Simulation summary

When a neutral F interstitial in Mg2VI6 in P-31m (27-atom cell) is calculated with rVV10, the calculated widest gap near the Fermi level is 1.331 eV and the calculated gap between filled and empty levels is 0.000 eV.
We ran HSE06 on H<sub>O</sub> (site 1 of 3) in alpha-lanthanum metaborate (1 in 36) and found that its calculated widest gap near the Fermi level is 3.284 eV, its calculated gap between filled and empty levels is 2.605 eV, its net spin moment of the cell is 1 μB and its largest spin moment on one atom is 0.136 μB.
When In2Ga2S5Se in C2 is calculated with r²SCAN+D3(BJ), the calculated widest gap near the Fermi level is 0.646 eV and the calculated gap between filled and empty levels is 0.646 eV.
We ran vdW-DF on rhombohedral BiAlO3 in R3c and found that its calculated widest gap near the Fermi level is 3.057 eV and its calculated gap between filled and empty levels is 3.057 eV.
When P<sub>Si</sub> (site 1 of 2) in keatite (silicon(IV) oxide) (1 in 12) is calculated with r²SCAN+rVV10, the calculated widest gap near the Fermi level is 6.095 eV and the calculated gap between filled and empty levels is 0.000 eV. Experiment gives undoped SiO2 (amorphous, fused silica) a band gap of 9.0 eV (298 K).
We ran B3PW91 on Rb<sub>2</sub>Si<sub>2</sub>Se<sub>5</sub> in C2/c and found that its calculated widest gap near the Fermi level is 3.835 eV and its calculated gap between filled and empty levels is 3.835 eV.
We ran AM05 on Al<sub>3</sub>PAs<sub>2</sub> in Imm2 and found that its calculated widest gap near the Fermi level is 1.365 eV and its calculated gap between filled and empty levels is 1.365 eV.
When Mg<sub>Ag</sub> in Ag<sub>2</sub>GeS<sub>3</sub> in Cm (1 in 12) is calculated with HSE06 (remark: doubtful: a missing or small moment may come from starting with too little spin, or none), the calculated widest gap near the Fermi level is 1.116 eV and the calculated gap between filled and empty levels is 0.000 eV. In the lab, undoped Ag2GeS3 (Cmc21) shows a band gap of 1.98 eV (optical absorption edge).
We ran SCAN0 on ordered In<sub>0.125</sub>Ga<sub>0.875</sub>P in R3m and found that its calculated widest gap near the Fermi level is 2.840 eV and its calculated gap between filled and empty levels is 2.840 eV.
When Bi substituting for Be in orthorhombic BeSiN2 in Pna21 (1 in 8) is calculated with HSE06, the calculated widest gap near the Fermi level is 1.784 eV, the calculated gap between filled and empty levels is 0.891 eV, the net spin moment of the cell is 1 μB and the largest spin moment on one atom is 0.124 μB.
When a neutral S-on-Ni antisite (site 1 of 2) in LiNiSO4F in P-1 (32-atom cell) is calculated with PBEsol (remark: doubtful), the calculated widest gap near the Fermi level is 1.399 eV.
We ran DSH on ordered Mg<sub>0.5</sub>Hg<sub>0.25</sub>Zn<sub>0.25</sub>Te in P-4m2 and found that its calculated widest gap near the Fermi level is 2.243 eV and its calculated gap between filled and empty levels is 2.243 eV.
We ran DD-r²SCANH on Cs<sub>2</sub>K<sub>2</sub>HgSb<sub>2</sub> in R-3m and found that its calculated widest gap near the Fermi level is 1.892 eV and its calculated gap between filled and empty levels is 1.892 eV.
We ran r²SCAN0 on Pt substituting for Si in Zn2SiO4 in I-42d (1 in 4) and found that its calculated widest gap near the Fermi level is 3.438 eV, its calculated gap between filled and empty levels is 3.438 eV, its net spin moment of the cell is 2 μB and its largest spin moment on one atom is 0.987 μB. As measured, undoped Zn2SiO4 (willemite, R-3) has a band gap of 5.4 eV.
When Cs<sub>2</sub>NaMnH<sub>6</sub> in P-3m1 is calculated with r²SCAN+rVV10, the calculated widest gap near the Fermi level is 1.122 eV and the calculated gap between filled and empty levels is 0.740 eV.
We ran r²SCAN+D3(BJ) on P<sub>O</sub> (2-fold site) in KN<sub>2</sub>O<sub>2</sub>SF<sub>5</sub> in P2<sub>1</sub>/m (1 in 8) and found that its calculated widest gap near the Fermi level is 1.802 eV and its calculated gap between filled and empty levels is 1.802 eV.